According to DFT (PBEsol), SnAuScS2Se in Cmcm, no. 63 has a compression modulus of 51 GPa. At the DFT (PBEsol) level, the (100) face of CuGe2As3 in Imm2, no. 44 (5.9-Å-thick slab) shows a specific surface energy of 0.65 J m⁻². At the DFT-LDA level, Al in R-3m, no. 166 shows an average volume per atom of 15.9 Å3/atom. In the lab, Al (Fm-3m) shows a volume of 16.41 Å³/atom (diffraction). According to r²SCAN+rVV10, the (100) surface of FeCo5Ni2 in I4/mmm (8.7 Å film) has a WF of 4.56 eV. At the DFT (PBEsol) level, Ir3Ca5S9O3 in P-62m, no. 189 (remark: doubtful: the cell and its end members may not have kept one structure) shows a ΔH_mix relative to Ca5Ir3O12 (P-62m) and Ca5Ir3S12 (P-62m) of 189.9 meV/atom. According to r2SCAN meta-GGA, a Si substitutional on Ga (site 1 of 2) in Ga3Cu11 in Pm, no. 6 (1 out of 6) has a lattice parameter a of 4.447 Å, a b of 4.179 Å, a c of 9.268 Å, an average nearest-neighbor distance at the 12-coordinate dopant site of 2.540 Å and a volumetric strain based on volume per atom of -0.593 %. At the DFT (PBEsol) level, CaVF4 in I41md shows a calculated widest gap in the density of states around EF of 0.909 eV and a calculated ε(lowest unoccupied) − ε(highest occupied) of 0.909 eV. According to vdW-DF3-opt2, a Ge substitutional on Si in CdSiP2 chalcopyrite (1 out of 8) (remark: doubtful: it includes the strain energy of another functional's geometry) has a ΔE_sub of 0.49 eV. According to r2SCAN meta-GGA, W substituting for Mg in bridgmanite (MgSiO3) in Pnma (1 in 8) has a total spin moment ms of the cell of 2 Bohr magnetons. At the DFT (PBEsol) level, SnRh5 in Cmmm, no. 65 shows a formation energy per atom of -0.16 eV atom⁻¹. At the r2SCAN meta-GGA level, In2Ca2LiNaF12 in P3, no. 143 shows a formation energy per atom of -3.35 eV atom⁻¹. At the DFT (PBEsol) level, the (100) face of CeYbSe3 in Cmcm, no. 63 (8.0-Å-thick slab) shows a nearest-neighbor distance averaged over all atoms of 2.766 Å, a slab thickness between the outermost nuclei of 6.615 Å and a shortest interatomic distance of 2.712 Å. According to r2SCAN meta-GGA, a neutral Ga vacancy (site 1 of 3) in Ga7P6As in R3 (28-atom cell, from the pure elements) has an energy of formation of 4.78 eV. At the HSE06 hybrid DFT level, a thin film exposing the (100) face of AgBS2 (around 13 Å in thickness, indices relative to the ordered structure's axes, outermost S exchanged for Te) shows a calculated band gap Eg of 1.78 eV. At the r²SCAN+D4 level, Cd5Mg2STe6 in Cm, no. 8 shows a calculated widest gap in the density of states around EF of 1.389 eV and a calculated ε(lowest unoccupied) − ε(highest occupied) of 1.389 eV. At the HSE06+D3 level, a sheet of SnGeSe4 in C2/c (2 layers) shows a conduction band minimum below the vacuum level of 5.39 eV. At the r²SCAN-L level, the (010) surface of VNi2Ge in P21/m (5.7 Å film) shows a WF of 4.58 eV. According to r2SCAN meta-GGA, a Sn substitutional on Ta (site 1 of 2) in MoTa2HfC4 in I-4m2, no. 119 (25% Sn substitution) has a density of states within about 0.4 eV of the Fermi energy of 0.305 states/eV per atom. At the r2SCAN meta-GGA level, ZnP2 in Pna21 shows a lattice parameter a of 9.219 Å, a b of 5.102 Å, a c of 5.000 Å, a theoretical density of 3.596 g/cm3, a nearest-neighbor distance averaged over all atoms of 2.229 Å and a P–neighbour distance averaged over the 4 closest atoms of 2.282 Å. When ZnP2 (β, monoclinic, P21/c) is measured, the density is 3.55 g/cm³. According to DFT-LDA, a Mo substitutional on Sn in chalcopyrite SnZnP2 (1 out of 10) has a total spin moment ms of the cell of 0.000 Bohr magnetons and a largest single-site spin moment (m_max) of 0.000 Bohr magnetons. At the PET-OMat-S (machine-learned potential) level, ZnRhMg in I4/mmm, no. 139 shows a VRH shear modulus G of 20.06 GPa, a Young's modulus (Voigt–Reuss–Hill average) of 55.74 GPa, an elastic stiffness coefficient c11 of 104.3 GPa, an elastic stiffness coefficient c12 of 74.79 GPa, an elastic stiffness coefficient c13 of 65.54 GPa and an elastic stiffness coefficient c33 of 140.5 GPa. At the DFT (PBEsol) level, Bi2SiO5 in Cmc21, no. 36 shows an absorption edge at α = 10 μm⁻¹ of 4.242 eV, an optical reflectance for 589 nm light of 17.22 %, a RI at 589 nm of 2.419, an extinction coefficient k at 589 nm of 0.000, a RI at 193 nm of 2.547 and an extinction coefficient k at 193 nm of 1.464. According to AM05, a Cl substitutional on Te (6-fold site) in Nb3Te4 in P63/m, no. 176 (1 out of 16) has a density of states within about 0.4 eV of the Fermi energy of 0.433 states/eV per atom. At the MACE-MPA-0 (machine-learned potential) level, PtV4MnC2 in Immm, no. 71 shows an average volume per atom of 11.2 Å3/atom.